Calculated properties

Compound, Space group, System, observed, Theory, Remark, Result
zinc orthotellurate (Zn3TeO6), R3, "(0001) biaxial strain, ε = -1.2%", "unstrained Zn3TeO6 (C2/c): volume 11.32 Å³/atom (293 K, diffraction)", SevenNet-l3i5 (machine-learned potential), -, atomic volume 11 Å³ per atom
GeSe, -, "sheet, +3% biaxial strain in its plane", -, WC, -, m_e* 0.27 m_0
PdNiAgIn2, P3m1, -0.75% biaxial strain in the (0001) plane, -, DFT-PBEsol, -, ε_⊥ (normal to the (0001) plane) 0.592 %
Zn3InScO6, R3m, in the Zn3InGaO6 lattice, -, DFT-r2SCAN, -, reciprocal of the direction-averaged inverse hole effective mass 1.170 m_0
wurtzite indium(III) phosphide, -, -, "InP (P63mc): band gap 1.42 eV (nanostructure, 300 K, photoluminescence)", r²SCAN0, -, calculated lowest direct band-gap energy E_dir 2.233 eV
MoZrN2, P-6m2, in the HfZrN2 lattice, -, DFT-PBEsol, doubtful, ⟨v_F⟩ 3.167 10⁵ m/s
Pd, Fm-3m, -, "C44 71.2 GPa (0 K, low-temperature limit), Poisson's ratio 0.39 (fcc), longitudinal speed of sound 4540 m/s (fcc, 293 K), transverse speed of sound 1.932 km/s (polycrystal, 293 K), Debye temperature 275 K", PW91, -, C44 71.23 GPa; polycrystalline Poisson's ratio ν (Hill average) 0.381; longitudinal wave velocity of the polycrystalline aggregate 4.439 km s⁻¹; transverse acoustic velocity v_T in polycrystalline form 1.950 km s⁻¹; Debye temperature (elastic) 264.1 K
TiTaAl6, Cmmm, -, -, PET-MAD-S 1.6 (machine-learned potential), -, formation enthalpy -0.4 eV/atom
sphalerite zinc(II) selenide, -, "(111) biaxial strain, ε = +1%", unstrained ZnSe (F-43m): band gap 2.7 eV (bulk), DFT-PBE, -, calculated E_g 1.0 eV
Ti2NbVO8, Cmm2, at 12 GPa, -, DFT-PBEsol, -, density of electronic states g(E) within roughly 0.4 eV on either side of the Fermi level 0.388 states/eV per atom; degree of spin polarisation around E_F 70.86 %; maximum local spin moment 1.083 Bohr magnetons
KLaSn2O6, Amm2, "under biaxial strain of +2% in the (010) plane, other dimensions fixed", -, PET-OMat-S (machine-learned potential), -, strain energy 10.41 meV/atom; avg. in-plane stress (+ = tension) 5.532 GPa
ordered Ga0.5Al0.5N, P3m1, -, -, DFT-PBE, -, reciprocal of the direction-averaged inverse hole effective mass 0.640 m_0
GaInPSb, Pmm2, -, -, DFT-PBEsol, without LO-TO splitting, maximum zone-center phonon frequency (no LO-TO splitting) 299 1/cm
MoVSe4, P-6m2, -0.75% biaxial strain in the (0001) plane, -, DFT (LDA), -, maximum local spin moment 0.656 Bohr magnetons
cobalt monogermanide (CoGe), Pm-3m, -, -, DFT-PBEsol, -, atomic volume 12 Å³ per atom
L21 NbRu2Al, -, -, -, optB88-vdW, -, incompressibility 232 GPa
CdZn2STe2, Cm, -, -, MACE-MPA-0 (machine-learned potential), without LO-TO splitting, maximum zone-center phonon frequency (no LO-TO splitting) 260 1/cm
barium metasilicate (BaSiO3), Amm2, -, -, rigid-ion Morse (force field), -, Voigt–Reuss–Hill shear modulus 49.86 GPa; Young's modulus (Voigt–Reuss–Hill average) 126.7 GPa; polycrystalline Poisson's ratio ν (Hill average) 0.270; longitudinal wave velocity of the polycrystalline aggregate 5.464 km s⁻¹; transverse acoustic velocity v_T in polycrystalline form 3.066 km s⁻¹; Debye temperature (elastic) 428.1 K
ordered Zr0.25Ti0.75Si2, Amm2, -, -, DFT-PBEsol, -, atomic volume 15 Å³ per atom
CuAl3, P-3m1, -, -, EAM (force field), -, C44 24.25 GPa; polycrystalline Poisson's ratio ν (Hill average) 0.346; longitudinal wave velocity of the polycrystalline aggregate 5.652 km s⁻¹; transverse acoustic velocity v_T in polycrystalline form 2.740 km s⁻¹; Debye temperature (elastic) 366.6 K
Li2TaNbO6, R3, "(0001) biaxial strain, ε = -2%", -, GLLB-SC, "doubtful: differences from other cells or methods may come from unequal k-meshes, smearings or other settings", m_e* 1.58 m_0
Na3OCl, Pm-3m, -1% biaxial strain in the (001) plane, -, DFT-r2SCAN, -, static dielectric constant 14
Cd2HgZnS4, P3m1, ordered P3m1 structure with 40% unlike-atom pairs, -, DFT-PBEsol, -, lattice parameter a 4.040 Å; unit-cell parameter c 13.31 Å; density 5.463 g/cm^3; mean NN distance 2.450 Å
Ga2NP, R3m, on the lattice of Al2NP, -, DFT-r2SCAN, -, density of electronic states g(E) within roughly 0.2 eV on either side of the Fermi level 0.054 states/eV per atom